Computed values

GW (G0W0@PBE) predicts that cubic perovskite lead metastannate in #221 has a theoretical lowest direct bandgap of 3.770 eV. In the lab, PbSnO3 (Fd-3m) shows a band gap of 2.8 eV (powder, UV-vis diffuse reflectance).
r2SCAN+D3(BJ)-ATM gives Zr4HfO10 in #166 (P = 15 GPa) a theoretical lowest direct bandgap of 4.432 eV.
LDA predicts that Pb7Bi4Se13 in C2/m (+0.5% uniaxial strain along [100]) has a theoretical lowest direct bandgap of 0.349 eV. When unstrained Pb7Bi4Se13 (monoclinic, C2/m) is measured, the band gap is 0.29 eV.
revPBE+D3(BJ) predicts that AlInPAs in #156 (-1.6% equibiaxial strain in (0001)) has a theoretical lowest direct bandgap of 0.794 eV.
PBE0 gives MgNaAs in #129 (-0.75% equibiaxial strain in (001)) a theoretical lowest direct bandgap of 2.466 eV.
HSE06@PBE predicts that RbAlF4 in P4/mmm has a theoretical lowest direct bandgap of 9.822 eV.
GGA-PBEsol gives InScO3 in #8 a theoretical lowest direct bandgap of 2.507 eV.
HSE06@PBE gives SnCSi2O8 in #156 (P = 6 GPa) a theoretical lowest direct bandgap of 5.106 eV.
PBEsol0 predicts that Na6PBi in #187 (+2.25% biaxial strain in (0001), no Poisson relaxation) has a theoretical lowest direct bandgap of 0.923 eV.
GGA-PBEsol predicts that Pb3Ti2SnO9 in Pm (+1.5% biaxial strain in the (001) plane) has a theoretical lowest direct bandgap of 2.162 eV.
r²SCAN predicts that Ge2BiSb3Te8 in #8 (remark: doubtful: the gap is so narrow that the bands may be crossed or inverted) has a theoretical lowest direct bandgap of 0.186 eV.
HSE gives HgCdK2Cl6 in #123 (P = 4.5 GPa) a theoretical lowest direct bandgap of 3.481 eV.